Simulation summary

compound, symmetry, system, expt., functional, remark, volume [Å³ per atom]
Sn₆Cu₃Ni₂Co, R-3, -, -, DFT (PBEsol), -, 17.4
AuTi₃N, Pm-3m, +3% (001) biaxial strain, -, DFT (r2SCAN), -, 14.5
ordered Mg₀.₄Cd₀.₆Se, Cm, -, -, PET-OMat-S (machine-learned potential), -, 28.7
InZnTlI₂Br₄, C2, -, -, DFT (LDA), -, 32.0
MgZnS2, P3m1, -, -, DFT (PBEsol), -, 20.8
VTa₂Si₂, P4/mbm, -, -, DFT (PBEsol), -, 14.6
Sc₄Ba₃O₉, R-3, -, -, r2SCAN+rVV10, -, 14.3
Ca3SiF2, Cmcm, -, -, DFT (LDA), -, 20.5
ScNaSe₂, P-3m1, -, -, DFT (PBEsol), -, 22.7
baddeleyite-type titanium dioxide, -, +1.5% (001) biaxial strain, unstrained TiO2 (P21/c): volume = 8.68 Å³/atom (diffraction), PET-MAD-S 1.6 (machine-learned potential), doubtful, 10.4
AlZn₂AgS₂O₂, Fmm2, -, -, r2SCAN+D4, -, 15.7
MgBaO₂, P4/mmm, -, -, DFT (r2SCAN), -, 16.7
TiZr₂Te₂, Cmcm, -, -, r2SCAN+D3(BJ), -, 24.3
Ba2YAg5S6, C2/m, +0.5% biaxial strain in the (010) plane, -, PET-MAD-S 1.6 (machine-learned potential), -, 23.5
Pd2Si, I4/mmm, -, Pd2Si (P-62m): volume = 13.94 Å³/atom (diffraction), DFT (r2SCAN), -, 14.0
GaPdTiLi, F-43m, -, -, PET-OMAD-S+D3(BJ) (machine-learned potential), -, 13.4